Simulation summary

Compound, Space group, Theory, Remark, Result, lab value
KPd2SiTe4, I-42m, r2SCAN, -, magnetic moment per atom 0.0 μB/atom, -
monoclinic LiAs₂O₃Cl, Cm, r²SCAN+rVV10, -, atomic volume 16 Å^3/atom, -
tetragonal Fe₂ThSi₂C, P4/mmm, r2SCAN, the magnetic order is undecided, magnetic moment per atom 0.0 μB/atom, -
triclinic CoSrKF₆, P1̄, r²SCAN+U, -, density 4.01 g/cm³; decomposition energy (negative if stable) 33 meV per atom, -
Lu2YFe3Al3, R-3m, r2SCAN, -, maximum magnetic moment on an individual atom 2.54 μ_B, -
R8 Si, R3̄, HSE06, -, computed E_gap 0.2 eV, "Si (diamond cubic, Fd-3m): band gap 1.12 eV (300 K, absorptance spectroscopy with Tauc analysis)"
Ca3U2O9, P-3c1, "the learned potential PET-OMATPES, at its own relaxed structure and not DFT's", -, equilibrium volume predicted by a machine-learned interatomic potential 15.32 Å^3/atom; ML-potential energy of formation for structures optimised with the same potential -3.359 eV/atom; MLIP energy above competing phases (MLIP-relaxed structures) 110 meV per atom, -
orthorhombic BeO, Pnnm, r2SCAN, -, bulk modulus K 220 GPa, "BeO (hexagonal, P63mc): bulk modulus 224.4 GPa (from single-crystal elastic constants)"
M-type TaLuO₄, -, PBEsol, -, magnetic moment per atom 0.0 μB/atom, -
monoclinic Pb₄O₉P₂, C2, PBE, -, magnetic moment per atom 0.0 μB/atom, -
rhombohedral ReTaLa₂N₆, R3, r²SCAN+rVV10, -, density 9.37 g/cm³; cohesion energy 6.63 eV/atom, -
monoclinic Sn₃InK₅, P2₁/m, HSE06, -, computed Eg (direct) 0.73 eV, -
tetragonal GeSi₂O₆, I4̄2d, r2SCAN, -, density 2.75 g/cm³; decomposition energy (negative if stable) 40 meV per atom; cohesion energy 5.94 eV/atom, -
trigonal SmLa₃O₆, P3m1, r2SCAN, -, E_form -3.7 eV/atom, -
monoclinic Sn₂P₂S₆, Pc, r²SCAN+rVV10, -, atomic volume 23 Å^3/atom, volume 22.86 Å³/atom (diffraction)
Ni3Zn, P63/mmc, r2SCAN, -, maximum magnetic moment on an individual atom 0.56 μ_B; spontaneous magnetization 0.40 T; absolute spin polarisation at the Fermi level 61 %; energy advantage of parallel spin alignment over the best alternative arrangement 24 meV per magnetic atom, -